tetragonal Sr2NiWO6: calculated and measured properties

Band gap: measured: 3.3 eV (powder, UV-vis diffuse reflectance); 3.17 eV (optical gap, from a Tauc plot for direct transitions, at room temperature, by diffuse reflectance, on a powder) | calculated: mBJ 3.21 eV; GGA-PBE 1.01 eV; rSCAN 1.96 eV; GGA-PBEsol 0.76 eV; SCAN 2.19 eV; HSEsol 3.82 eV; HSE 4.31 eV; r²SCAN+U 3.49 eV; DFT-LDA 0.35 eV; vdW-DF-cx 0.79 eV; r²SCANh 3.94 eV; r²SCAN 2.73 eV; BLYP 0.85 eV; LDA+U 2.79 eV
Lattice constant c: measured: 7.913 Å (diffraction); 7.902 Å (292 K, powder XRD) | calculated: PBE+U 8.074 Å; GGA-PBEsol 7.913 Å; r²SCAN 7.954 Å; DFT-LDA 7.839 Å
Volume: measured: 12.22 Å³/atom (diffraction) | calculated: r²SCAN+U 12.29 Å³/atom; MACE-MPA-0 (machine-learned potential) 12.84 Å³/atom; CHGNet 0.3.0 (machine-learned potential) 12.8 Å³/atom; PET-OMat-S (machine-learned potential) 12.79 Å³/atom; r²SCAN+U+rVV10 12.17 Å³/atom; SevenNet-l3i5 (machine-learned potential) 12.8 Å³/atom; GGA-PBE 12.5 Å³/atom; DFT-LDA 11.67 Å³/atom; r²SCAN 12.21 Å³/atom; GGA-PBEsol 12.04 Å³/atom; r²SCANh 12.16 Å³/atom; PBE+U 12.78 Å³/atom